Compound & Symmetry & Case & experiment & Theory & Result \\
\hline
honeycomb Na$_{2}$IrO$_{3}$ & - & uniaxial strain ε = +1.2% along [010] & - & GGA-PBEsol & largest Ir–ligand distance in the first coordination shell 2.045 Å; average transverse strain -0.361 % \\
ordered In$_{0.5}$Ga$_{0.5}$N & #115 & - & - & WC & Hill shear modulus 65.33 GPa; VRH Young's modulus 171.0 GPa; elastic stiffness coefficient c$_{11}$ 261.8 GPa; elastic stiffness coefficient c$_{12}$ 58.80 GPa; elastic stiffness coefficient c$_{13}$ 124.1 GPa \\
K5ClBr4 & I4/mmm & - & - & PBEsol+D3 & bulk elastic modulus 16 GPa \\
2H-Ag & - & -0.75% biaxial strain parallel to (11-20) & unstrained Ag (P63/mmc): volume 17.81 Å³/atom (diffraction) & GGA-PBEsol & cell volume per atom 16.6 A^3/atom \\